Benchmark for HoIn (Pm-3m)

Volume
- experiment: 26.88 Å³/atom (diffraction)
- calculated, DFT (PBEsol): 24.93 Å³/atom
- calculated, DFT (r2SCAN): 25.75 Å³/atom